{"formula": "monoclinic thorium dicarbide", "xc": "r²SCAN", "enthalpy of formation [eV per atom]": -0.39, "expt.": "formation enthalpy -117 kJ/mol (α, monoclinic)"}
{"formula": "ZnInAlTe4", "sg": "I-4", "xc": "r²SCAN+rVV10", "enthalpy of formation [eV per atom]": -0.51}
{"formula": "CuTlTe", "sg": "#11", "xc": "r²SCAN+rVV10", "enthalpy of formation [eV per atom]": -0.17}
{"formula": "IrAuTe4", "sg": "#10", "xc": "r²SCANh", "enthalpy of formation [eV per atom]": -0.29}
{"formula": "cubic rubidium hexabromostannate(IV)", "xc": "r²SCAN+rVV10", "enthalpy of formation [eV per atom]": -1.40}
{"formula": "In2Au2SrNa", "sg": "#31", "xc": "r²SCAN", "enthalpy of formation [eV per atom]": -0.58}
{"formula": "La5Ge2C2", "sg": "#62", "xc": "r²SCAN+rVV10", "enthalpy of formation [eV per atom]": -0.58}
{"formula": "hexagonal Bi2Ge2Te5", "sg": "P-3m1", "xc": "r²SCAN+D4", "enthalpy of formation [eV per atom]": -0.15, "expt.": "formation enthalpy -210 kJ/mol (powder, 298 K, EMF of concentration cells)"}
{"formula": "Ni2MgScGe2", "sg": "#11", "case": "no spin", "xc": "r²SCAN", "enthalpy of formation [eV per atom]": -0.61}
{"formula": "C2O2N2Br2", "sg": "P21/c", "xc": "r²SCAN+rVV10", "enthalpy of formation [eV per atom]": -0.12}
{"formula": "Al16Sr7GeSi16O64", "sg": "#1", "xc": "PBEsol", "enthalpy of formation [eV per atom]": -2.99}
{"formula": "NiCo3", "sg": "#194", "xc": "r²SCAN", "enthalpy of formation [eV per atom]": -0.02}
{"formula": "Ti3P-type Nb3Si", "sg": "P42/n", "xc": "r²SCAN", "enthalpy of formation [eV per atom]": -0.48}
{"formula": "Ag8Ta(BC4N4)7(CN)4", "sg": "R3", "xc": "r²SCAN", "enthalpy of formation [eV per atom]": 0.34}
{"formula": "CoFeSb4", "sg": "#10", "xc": "r²SCAN", "enthalpy of formation [eV per atom]": 0.00}
{"formula": "pyrochlore dysprosium stannate", "xc": "r²SCAN", "enthalpy of formation [eV per atom]": -2.86, "expt.": "formation enthalpy -3072 kJ/mol (drop solution calorimetry with the oxides' enthalpies)"}
{"formula": "Ti7InO16", "sg": "#71", "xc": "r²SCANh", "enthalpy of formation [eV per atom]": -3.05}
{"formula": "PtC4O2N2H10Cl2", "sg": "#2", "xc": "r²SCAN+rVV10", "enthalpy of formation [eV per atom]": -0.49}
{"formula": "Cr5Ge3C", "sg": "#193", "xc": "r²SCAN+rVV10", "enthalpy of formation [eV per atom]": 0.01}
{"formula": "FeRe2O8", "sg": "C2/m", "xc": "r²SCANh", "enthalpy of formation [eV per atom]": -1.71}
{"formula": "Ir3Ti2La", "sg": "#191", "xc": "r²SCAN", "enthalpy of formation [eV per atom]": -0.87}
{"formula": "Hf3Te", "sg": "#82", "xc": "r²SCAN", "enthalpy of formation [eV per atom]": -0.40}
{"formula": "InGeTe", "sg": "R-3m", "xc": "HSE06", "enthalpy of formation [eV per atom]": -0.27}
{"formula": "CuVO7Se2", "sg": "#14", "xc": "r²SCAN+U+rVV10", "enthalpy of formation [eV per atom]": -1.30}
{"formula": "NiSi3P4", "sg": "#121", "xc": "r²SCAN+rVV10", "enthalpy of formation [eV per atom]": -0.29}
{"formula": "LBGO stillwellite", "sg": "#144", "xc": "HSE06", "enthalpy of formation [eV per atom]": -2.67}
{"formula": "InCu2Lu2", "sg": "#127", "xc": "r²SCAN", "enthalpy of formation [eV per atom]": -0.42}
{"formula": "Ti2Ta2NbC5", "sg": "R3m", "xc": "r²SCAN", "enthalpy of formation [eV per atom]": -0.81}
{"formula": "vanadium(II) oxide", "sg": "#59", "xc": "r²SCAN", "enthalpy of formation [eV per atom]": -2.23, "expt.": "VO (face-centred cubic, Fm-3m): formation enthalpy -431.8 kJ/mol (298 K)"}
{"formula": "PbPd2Ho2", "sg": "#127", "xc": "r²SCAN", "enthalpy of formation [eV per atom]": -0.93}
{"formula": "calcium metatantalate", "sg": "#62", "xc": "HSE06", "enthalpy of formation [eV per atom]": -3.12}
{"formula": "zirconium orthogermanate", "sg": "#88", "xc": "r²SCAN", "enthalpy of formation [eV per atom]": -2.80}